{"formula": "rhombohedral NaLaTl2I6", "sg": "R3", "xc": "PET-OMat-S (machine-learned potential)", "shear modulus (Hill average) [GPa]": 4.05, "Young's modulus (Hill average) [GPa]": 10.86, "elastic constant C11 [GPa]": 17.54, "elastic constant C12 [GPa]": 9.89, "elastic constant C13 [GPa]": 8.65, "elastic constant C33 [GPa]": 13.40}
{"formula": "trigonal InAl5As3P3", "sg": "P3m1", "case": "-2.25% uniaxial strain along [11-20]", "xc": "DFT (r2SCAN)", "mean electron effective mass [electron masses]": 0.33}
{"formula": "tetragonal Li5PSe", "sg": "P4/mmm", "xc": "vdW-DF3-opt2", "volume [Å³ per atom]": 15.0}
{"formula": "tetragonal ordered GaAs0.4Sb0.6", "sg": "I-4m2", "case": "+0.8% uniaxial strain along [110]", "xc": "DFT (r2SCAN)", "energy relative to the unstrained cell [meV/atom]": 0.339, "uniaxial stress, positive in tension [GPa]": 0.586}
{"formula": "Fe3Ir", "sg": "P4/mmm", "case": "+3.6% biaxial strain in the (001) plane, other dimensions held", "xc": "DFT (r2SCAN)", "remark": "doubtful", "mean Fermi velocity [10⁵ m/s]": 4.310}
{"formula": "CaSeO4", "sg": "I41/a", "xc": "DFT (r2SCAN)", "density [g/cm³]": 4.068, "mean distance to the nearest neighbour [Å]": 1.788, "lattice constant a [Å]": 5.069, "lattice constant c [Å]": 11.63, "mean distance from the Se site to its 4 nearest neighbours [Å]": 1.656, "observed": "density = 3.93 g/cm³ (tetragonal), a = 5.048, c = 11.664 Å (synchrotron X-ray powder diffraction)"}
{"formula": "trigonal WTeO6", "sg": "P3", "xc": "DFT (LDA)", "mean electron effective mass [electron masses]": 0.68}
{"formula": "Sc6CuTeSe", "sg": "P-62c", "xc": "HISS+SOC", "computed band gap [eV]": 0.00}
{"formula": "cubic TaCoSi", "sg": "F-43m", "xc": "DFT (r2SCAN)", "median energy of the optical transitions [eV]": 3.461}
{"formula": "orthorhombic Cd2Hg3S2Te3", "sg": "Imm2", "case": "at 4.5 GPa", "xc": "PET-OMat-S (machine-learned potential)", "volume [Å³ per atom]": 24.2}
{"formula": "rhombohedral Sr2CoGe", "sg": "R3m", "case": "+2% uniaxial strain along [0001], other dimensions held", "xc": "r²SCAN+rVV10", "computed band gap [eV]": 0.00}
{"formula": "trigonal Hf3ZrSi2Te2", "sg": "P3m1", "xc": "DFT (LDA)", "remark": "doubtful: it includes the strain energy of another functional's geometry", "formation energy [eV per atom]": -0.83}
{"formula": "Rb2SrCaAsP", "sg": "Pm", "case": "-1.5% uniaxial strain along [100]", "xc": "r²SCAN+D3(BJ)", "mean electron effective mass [electron masses]": 0.27}
{"formula": "orthorhombic MgTiAu4", "sg": "Cmmm", "xc": "DFT (r2SCAN)", "volume [Å³ per atom]": 17.0}
{"formula": "V2AlC MAX phase", "sg": "P63/mmc", "case": "-1.6% biaxial strain in the (11-20) plane", "xc": "vdW-DF2", "density of states within about 0.2 eV of the Fermi level [states/eV per atom]": 0.613, "energy relative to the unstrained cell [meV/atom]": 6.994, "mean in-plane stress, positive in tension [GPa]": -5.584}
{"formula": "tetragonal NaCu2VS4", "sg": "P-42m", "case": "+1.2% uniaxial strain along [110]", "xc": "DFT (LDA)", "remark": "doubtful", "hole mass (harmonic mean over directions) [m_e]": 0.803}
{"formula": "chalcopyrite copper aluminum ditelluride", "case": "-3% biaxial strain in the (001) plane", "xc": "DFT (r2SCAN)", "volume [Å³ per atom]": 26.6}
{"formula": "In3Al3As4P2", "sg": "Cm", "case": "at 0.5 GPa", "xc": "DFT (r2SCAN)", "computed band gap [eV]": 1.42}
{"formula": "hexagonal FeCo4Pd", "sg": "P6/mmm", "xc": "rVV10", "remark": "without LO-TO splitting", "highest zone-center phonon frequency [cm⁻¹]": 281}
{"formula": "trigonal Ga3AlTeSe3", "sg": "P3m1", "case": "+1.5% biaxial strain in the (0001) plane", "xc": "HSE06+D3", "computed smallest direct gap [eV]": 1.075, "energy relative to the unstrained cell [meV/atom]": 3.717, "mean in-plane stress, positive in tension [GPa]": 1.564}
{"formula": "cubic vanadium disulfide (VS2)", "sg": "Fd-3m", "xc": "MS-PBEl", "volume [Å³ per atom]": 18.1}
{"formula": "tetragonal Pb4SnSe2Te3", "sg": "I4mm", "xc": "hybrid DFT (HSE06)", "formation energy [eV per atom]": -0.46}
{"formula": "tetragonal FeAlO4", "sg": "I41md", "xc": "DFT (r2SCAN)", "lattice constant a [Å]": 6.173, "lattice constant c [Å]": 5.615, "density [g/cm³]": 4.558, "mean distance to the nearest neighbour [Å]": 1.819}
{"formula": "orthorhombic GaBPAs", "sg": "Pmm2", "xc": "PET-OMat-S (machine-learned potential)", "lowest optical phonon at the zone centre (negative if imaginary) [cm⁻¹]": 129.9}
{"formula": "orthorhombic AgCNTe", "sg": "Pnnm", "xc": "DD-r²SCANH", "onset of strong absorption (10 per μm) [eV]": 3.656, "reflectance at 589 nm [%]": 12.55, "refractive index at 589 nm": 2.098, "extinction coefficient at 589 nm": 0.000, "refractive index at 193 nm": 1.998, "extinction coefficient at 193 nm": 1.391}
{"formula": "rhombohedral Sr4Se3", "sg": "R-3m", "case": "on the lattice of Ca4Se3", "xc": "r²SCAN+D3(BJ)", "density of states within about 0.2 eV of the Fermi level [states/eV per atom]": 0.247}
{"formula": "rhombohedral Sc4CdCu2Zn", "sg": "R-3m", "case": "+1.5% biaxial strain in the (0001) plane, other dimensions held", "xc": "hybrid DFT (HSE06)", "computed band gap [eV]": 0.00}
{"formula": "orthorhombic magnesium metagermanate (MgGeO3)", "sg": "Pbca", "xc": "DFT (r2SCAN)", "volume [Å³ per atom]": 11.3, "observed": "MgGeO3 (C2/c): volume = 10.88 Å³/atom (293 K, diffraction)"}
{"formula": "CdSn2O2I2", "sg": "C2/m", "xc": "MS2", "remark": "doubtful: it includes the strain energy of another functional's geometry", "formation energy [eV per atom]": -1.02}
{"formula": "MgInF5", "sg": "C2/c", "xc": "DFT-PBEsol", "volume [Å³ per atom]": 13.2}
{"formula": "güggenite (MgCu2O3)", "xc": "LAK", "density of states within about 0.4 eV of the Fermi level [states/eV per atom]": 0.346}
{"formula": "ScO2", "sg": "C2/m", "case": "-2.4% biaxial strain in the (001) plane", "xc": "DFT (r2SCAN)", "remark": "doubtful", "hole mass (harmonic mean over directions) [m_e]": 2.297}